Simulation summary

crystal & symmetry & case & theory & remark & result & experiment \\
\hline
Ba2PbZrO6 & P4/mmm, tetragonal & - & DFT (PBEsol) & - & volume per atom 15.1 Å³/atom & - \\
BiVBr6 & - & two-dimensional (2D) nanosheet, +2% uniaxial strain along the shortest lattice vector & DFT (PBE) & - & VBM depth below vacuum 5.81 eV & - \\
LaSi2NbO8 & I-4m2, tetragonal & under biaxial strain of +1.6% in the (100) plane & CHGNet 0.3.0+D3(BJ) (machine-learned potential) & - & E(ε) − E(0) 7.658 meV/atom; average of the two in-plane principal stresses (tension taken as positive) 6.281 GPa & - \\
lithium scandium oxide & P4_12_12, tetragonal & - & MACE-MPA-0 (machine-learned potential) & without LO-TO splitting & highest optical phonon frequency at Γ 619 cm^-1 & - \\
Ta2CSi & Pmm2, orthorhombic & - & DFT (PBE) & - & E_form -0.18 eV atom⁻¹ & - \\
h-boron nitride & P6_3/mmc, hexagonal & - & DFT (LDA) & - & calculated minimum direct band gap 3.183 eV & BN (hexagonal (layered), P63/mmc): smallest direct gap = 6.42 eV (film, 300 K, photocurrent excitation spectroscopy) \\
monoclinic hafnium(IV) oxide & P2_1/c, monoclinic & under biaxial strain of -0.5% in the (010) plane & DFT (PBEsol) & - & electron effective mass 1.21 m_e & - \\
LaNiO3 & R-3c, rhombohedral & - & DFT (LDA) & - & calculated band-gap energy 0.00 eV & band gap = 0 eV (a metal, no gap) \\
ScNbAs2 & P-6m2, hexagonal & P = 5 GPa & DFT (PBEsol) & - & volume strain ε_V -3.666 % & - \\
copper dioxide & Fd-3m, cubic & under biaxial strain of +2% in the (001) plane & DFT (PBEsol) & - & density of states N(E) averaged over approximately E_F ± 0.4 eV 1.106 states/eV per atom; maximum spin magnetic moment on a single atom 0.000 μ_B & - \\
SbVAs2F2 & P-6m2 & -1.5% biaxial strain in the (0001) plane & DFT (LDA) & - & density of states N(E) averaged over approximately E_F ± 0.2 eV 0.346 states/eV per atom & - \\
ordered Sn0.25Ge0.5625Si0.1875 & P3m1, trigonal & - & hybrid DFT (HSE06) & doubtful: the step to a band edge, which was taken from another method's bands, may not hold here & calculated band-gap energy 0.00 eV & - \\
zinc-blende AlP & F-43m & +2.25% biaxial strain in the (001) plane, other dimensions held & GFN1-xTB (tight binding) & - & E(ε) − E(0) 9.745 meV/atom; average of the two in-plane principal stresses (tension taken as positive) 3.095 GPa & - \\
PbGeCS & P3m1, trigonal & under biaxial strain of -1% in the (0001) plane & PBE+D3 & - & E(ε) − E(0) 3.039 meV/atom; average of the two in-plane principal stresses (tension taken as positive) -2.388 GPa & - \\
Ni2AgInBi & P3m1, trigonal & - & DFT (PBE) & - & density of states N(E) averaged over approximately E_F ± 0.2 eV 0.357 states/eV per atom & - \\
TaAsO5 & Pnma & +3.6% shear strain between [100] and [001] & DFT (PBE) & - & mean nearest-neighbor separation 1.762 Å; d_min(Ta–first shell) 1.911 Å; longest Ta–X distance (X = first-shell neighbor) 2.059 Å & - \\
ordered Hg0.5Zn0.5S & P3m1, trigonal & - & DFT (PBEsol) & - & lowest ω_opt(Γ) (< 0 if imaginary) 39.87 cm^-1 & - \\
ordered CdS0.5Te0.5 & P3m1, trigonal & ordering with P3m1 symmetry, 12% of pairs unlike & HSE03 & doubtful: it includes the strain energy of another functional's geometry & energy relative to the P3m1 ordering with 25% unlike pairs -1.138 meV/atom & - \\
TaNbO5 & Cmcm & at 8 GPa & HSE06@PBE & - & calculated band-gap energy 4.44 eV & - \\
cubic perovskite strontium cobaltate & Pm-3m, cubic & - & rSCAN & - & density of states N(E) averaged over approximately E_F ± 0.2 eV 0.606 states/eV per atom; degree of spin polarisation around E_F -70.15 %; maximum spin magnetic moment on a single atom 2.124 μ_B & ordered moment = 2.5 μB (cubic perovskite, single crystal, for Co, high-pressure synthesis) \\
ordered Sn0.875Ge0.125O & Cm, monoclinic & - & rev-vdW-DF2 & - & calculated minimum direct band gap 1.577 eV & - \\
GaB2N2Sb & Cm, monoclinic & - & HSE06@PBE & - & calculated band-gap energy 0.31 eV & - \\
chromium(III) nitride & I4/mmm, tetragonal & -4.5% biaxial strain parallel to (001), zero out-of-plane strain & DFT (r2SCAN) & - & density of states N(E) averaged over approximately E_F ± 0.4 eV 0.365 states/eV per atom; maximum spin magnetic moment on a single atom 2.439 μ_B & unstrained CrN (orthorhombic antiferromagnetic, Pnma): ordered moment = 2.36 μB (for Cr, neutron diffraction) \\
beta-plumbic oxide & - & uniaxial strain ε = +1.6% along [110] & DFT (LDA) & - & volume per atom 13.9 Å³/atom & unstrained PbO2 (P42/mnm): volume = 13.88 Å³/atom (diffraction) \\
ordered Sn0.25Ge0.125Si0.625 & Cm, monoclinic & uniaxial strain ε = +1% along [100] & MACE-MPA-0 (machine-learned potential) & - & E(ε) − E(0) 0.658 meV/atom; tension-positive uniaxial stress 0.875 GPa & - \\
PbHgZnTe3 & P3m1, trigonal & - & hybrid DFT (HSE06) & - & calculated band-gap energy 1.09 eV & - \\
HgMn3Te4 & P-3m1 & spins alternating (10-10) planes & rSCAN & - & magnetic moment per atom 0.00 μB per atom & - \\
InGaAl2O6 & Cm & - & SevenNet-0 (machine-learned potential) & - & bulk modulus K 148 GPa & - \\
ordered In0.75Ga0.25N & Pm, monoclinic & under biaxial strain of -2% in the (001) plane & DFT (PBE) & - & volume per atom 14.6 Å³/atom & - \\
zinc-blende gallium mononitride & - & under biaxial strain of +3% in the (001) plane & DFT (r2SCAN) & - & lowest ω_opt(Γ) (< 0 if imaginary) 512.2 cm^-1; orientationally averaged electronic relative permittivity ε_r,∞ 5.672 & unstrained GaN (zinc blende, F-43m): electronic permittivity = 5.35 (single crystal, 300 K) \\
wurtzite mercury(II) telluride & - & - & PET-MAD-S 1.6 (machine-learned potential) & - & lowest ω_opt(Γ) (< 0 if imaginary) 22.21 cm^-1 & - \\
alpha-scandium & - & under biaxial strain of +1.5% in the (10-10) plane & DFT (r2SCAN) & - & lowest ω_opt(Γ) (< 0 if imaginary) 122.6 cm^-1 & - \\